First-principles data

DFT-PBEsol run on delafossite CuAlO2 in R-3m finished: bulk elastic modulus = 182 GPa; vs measured: bulk modulus = 200 GPa (high-pressure X-ray diffraction)